At the MACE-MPA-0 (machine-learned potential) level, TiSiO4 in F-43m shows a speed of sound (longitudinal, polycrystalline) of 8.712 km/s, a polycrystalline transverse sound velocity of 3.796 km/s and a Debye temperature derived from elastic moduli of 463.5 K. According to MACE-MPA-0 (machine-learned potential), KYHf2O6 in Fm-3m has a speed of sound (longitudinal, polycrystalline) of 6.345 km/s, a polycrystalline transverse sound velocity of 3.546 km/s and a Debye temperature derived from elastic moduli of 489.5 K. According to PET-OMat-S (machine-learned potential), TaSTe in F-43m (using the ReSTe cell parameters) has a speed of sound (longitudinal, polycrystalline) of 3.334 km/s, a polycrystalline transverse sound velocity of 1.166 km/s and a Debye temperature derived from elastic moduli of 141.3 K. At the PW91 level, Ca3PbSe in Pm-3m (at a pressure of 1 GPa) (remark: doubtful: differences from other cells or methods may come from unequal k-meshes, smearings or other settings) shows a speed of sound (longitudinal, polycrystalline) of 4.087 km/s, a polycrystalline transverse sound velocity of 2.385 km/s and a Debye temperature derived from elastic moduli of 247.4 K. According to GGA-PBEsol, LiMg in P4/mmm has a speed of sound (longitudinal, polycrystalline) of 6.103 km/s, a polycrystalline transverse sound velocity of 3.588 km/s and a Debye temperature derived from elastic moduli of 437.0 K. According to PET-OMat-S (machine-learned potential), L12-ordered Fe3Pt has a speed of sound (longitudinal, polycrystalline) of 4.005 km/s, a polycrystalline transverse sound velocity of 1.834 km/s and a Debye temperature derived from elastic moduli of 261.3 K. At the PET-MAD-S 1.6 (machine-learned potential) level, InC in Fm-3m shows a speed of sound (longitudinal, polycrystalline) of 5.374 km/s, a polycrystalline transverse sound velocity of 2.808 km/s and a Debye temperature derived from elastic moduli of 390.9 K. At the MACE-MPA-0 (machine-learned potential) level, TaNbCo4 in F-43m shows a speed of sound (longitudinal, polycrystalline) of 5.574 km/s, a polycrystalline transverse sound velocity of 2.643 km/s and a Debye temperature derived from elastic moduli of 378.7 K. Measurements on BaZrO3 (Pm-3m) at ambient pressure find a Debye temperature of 544 K (from elastic constants, ultrasonic pulse echo). According to PET-MAD-S 1.6 (machine-learned potential), cubic BaZrO3 (at a pressure of 5 GPa) has a speed of sound (longitudinal, polycrystalline) of 7.050 km/s, a polycrystalline transverse sound velocity of 4.097 km/s and a Debye temperature derived from elastic moduli of 556.3 K. According to MACE-MPA-0 (machine-learned potential), GaAlO3 in Pm-3m has a speed of sound (longitudinal, polycrystalline) of 7.257 km/s, a polycrystalline transverse sound velocity of 3.921 km/s and a Debye temperature derived from elastic moduli of 600.3 K. According to GGA-PBE, MgAgAs-type ScAuSn has a speed of sound (longitudinal, polycrystalline) of 4.130 km/s, a polycrystalline transverse sound velocity of 2.246 km/s and a Debye temperature derived from elastic moduli of 262.2 K. When unstrained HgS (cinnabar, P3121) is measured, the longitudinal speed of sound is 2.4 km/s and the transverse speed of sound is 1.27 km/s. When unstrained HgS (phase not stated) is measured, the Debye temperature is 152 K (calorimetric, extrapolated to 0 K). According to r²SCAN, HgS in F-43m (on the lattice of HgSe) has a speed of sound (longitudinal, polycrystalline) of 2.834 km/s, a polycrystalline transverse sound velocity of 1.616 km/s and a Debye temperature derived from elastic moduli of 172.7 K. At the SCAN level, cubic CsHgCl3 in Pm-3m shows a speed of sound (longitudinal, polycrystalline) of 3.255 km/s, a polycrystalline transverse sound velocity of 1.591 km/s and a Debye temperature derived from elastic moduli of 171.3 K. As measured, Fe (Im-3m) has a longitudinal speed of sound of 5.957 km/s (293 K) and a transverse speed of sound of 3.23 km/s (polycrystal, 293 K). As measured, Fe (phase not stated) has a Debye temperature of 453 K (calorimetric, average over temperature range). At the EAM (force field) level, Fe in Fm-3m shows a speed of sound (longitudinal, polycrystalline) of 4.235 km/s, a polycrystalline transverse sound velocity of 1.922 km/s and a Debye temperature derived from elastic moduli of 282.2 K. At the MACE-MPA-0 (machine-learned potential) level, W7Co in Im-3m shows a speed of sound (longitudinal, polycrystalline) of 5.068 km/s, a polycrystalline transverse sound velocity of 2.575 km/s and a Debye temperature derived from elastic moduli of 344.2 K. Measurements on ScN (Fm-3m) find a Debye temperature of 721 K. At the GGA-PBEsol level, rocksalt ScN shows a speed of sound (longitudinal, polycrystalline) of 9.957 km/s, a polycrystalline transverse sound velocity of 6.151 km/s and a Debye temperature derived from elastic moduli of 903.2 K. According to PET-OMat-S (machine-learned potential), CsCl-type CdLa in Pm-3m has a speed of sound (longitudinal, polycrystalline) of 2.839 km/s, a polycrystalline transverse sound velocity of 1.207 km/s and a Debye temperature derived from elastic moduli of 130.0 K. At the PET-OMat-S (machine-learned potential) level, ZnCd3Se4 in P-43m shows a speed of sound (longitudinal, polycrystalline) of 3.638 km/s, a polycrystalline transverse sound velocity of 1.839 km/s and a Debye temperature derived from elastic moduli of 201.6 K. At the MACE-MPA-0 (machine-learned potential) level, cubic LaAlO3 in Pm-3m shows a speed of sound (longitudinal, polycrystalline) of 7.565 km/s, a polycrystalline transverse sound velocity of 4.408 km/s and a Debye temperature derived from elastic moduli of 652.6 K. According to SevenNet-l3i5 (machine-learned potential), VMn in Pm-3m has a speed of sound (longitudinal, polycrystalline) of 6.364 km/s, a polycrystalline transverse sound velocity of 2.572 km/s and a Debye temperature derived from elastic moduli of 379.9 K. At the GGA-PBE level, Ba2PbSnO6 in Fm-3m (remark: doubtful) shows a speed of sound (longitudinal, polycrystalline) of 5.336 km/s, a polycrystalline transverse sound velocity of 3.137 km/s and a Debye temperature derived from elastic moduli of 414.3 K. In experiments on CuGaTe2 (I-42d), the longitudinal speed of sound is 3.817 km/s and the transverse speed of sound is 2.072 km/s. In experiments on CuGaTe2 (chalcopyrite, I-42d), the Debye temperature is 183 K. At the GGA-PBEsol level, CuGaTe2 in R3m shows a speed of sound (longitudinal, polycrystalline) of 3.676 km/s, a polycrystalline transverse sound velocity of 1.821 km/s and a Debye temperature derived from elastic moduli of 203.1 K. Experiment gives Co (P63/mmc) a longitudinal speed of sound of 5.73 km/s (298 K) and a Debye temperature of 401 K. Experiment gives Co (fcc + hcp) a transverse speed of sound of 2.98 km/s (polycrystal, cast, mixed 33% fcc and 67% hcp). At the MEAM (force field) level, Co in Im-3m (remark: doubtful: the cell is unstable against strain in DFT) shows a speed of sound (longitudinal, polycrystalline) of 5.849 km/s, a polycrystalline transverse sound velocity of 2.993 km/s and a Debye temperature derived from elastic moduli of 448.0 K. At the PET-OMat-S (machine-learned potential) level, half-Heusler VFeSb (using the NbFeSb cell parameters) shows a speed of sound (longitudinal, polycrystalline) of 4.679 km/s, a polycrystalline transverse sound velocity of 2.448 km/s and a Debye temperature derived from elastic moduli of 313.1 K. At the PET-OMat-S (machine-learned potential) level, MgYAuIn in F-43m shows a speed of sound (longitudinal, polycrystalline) of 3.376 km/s, a polycrystalline transverse sound velocity of 1.522 km/s and a Debye temperature derived from elastic moduli of 181.4 K. According to PET-OMat-S (machine-learned potential), Cs2NaCoF6 in Fm-3m has a speed of sound (longitudinal, polycrystalline) of 3.560 km/s, a polycrystalline transverse sound velocity of 1.888 km/s and a Debye temperature derived from elastic moduli of 244.9 K. According to PET-OMat-S (machine-learned potential), Mg4MoN4 in P-43m has a speed of sound (longitudinal, polycrystalline) of 8.080 km/s, a polycrystalline transverse sound velocity of 4.676 km/s and a Debye temperature derived from elastic moduli of 660.0 K. Experimentally, NiFe (alloy, Fm-3m) has a Debye temperature of 419 K (from elastic constants, from low-temperature single-crystal elastic constants). According to r²SCAN, L10 NiFe in P4/mmm has a speed of sound (longitudinal, polycrystalline) of 5.917 km/s, a polycrystalline transverse sound velocity of 3.043 km/s and a Debye temperature derived from elastic moduli of 454.1 K. At the PET-OMat-S (machine-learned potential) level, MgLiSn in F-43m shows a speed of sound (longitudinal, polycrystalline) of 3.954 km/s, a polycrystalline transverse sound velocity of 1.782 km/s and a Debye temperature derived from elastic moduli of 213.9 K. According to PET-OMAD-S (machine-learned potential), TiNbRu2 in Fm-3m has a speed of sound (longitudinal, polycrystalline) of 5.773 km/s, a polycrystalline transverse sound velocity of 2.726 km/s and a Debye temperature derived from elastic moduli of 371.6 K. When SnTe (Fm-3m) is measured, the longitudinal speed of sound is 3250 m/s (ultrasonic pulse echo), the transverse speed of sound is 1838 m/s and the Debye temperature is 150 K (rock salt, 300 K). According to LDA, rocksalt SnTe in Fm-3m has a speed of sound (longitudinal, polycrystalline) of 3.763 km/s, a polycrystalline transverse sound velocity of 2.260 km/s and a Debye temperature derived from elastic moduli of 238.1 K. Experiment gives Ag (Fm-3m) a longitudinal speed of sound of 3704 m/s (293 K), a transverse speed of sound of 1.6 km/s (isotropic) and a Debye temperature of 214 K (from elastic constants, from experimental elastic constants). At the EAM (force field) level, fcc Ag shows a speed of sound (longitudinal, polycrystalline) of 3.708 km/s, a polycrystalline transverse sound velocity of 1.689 km/s and a Debye temperature derived from elastic moduli of 220.0 K.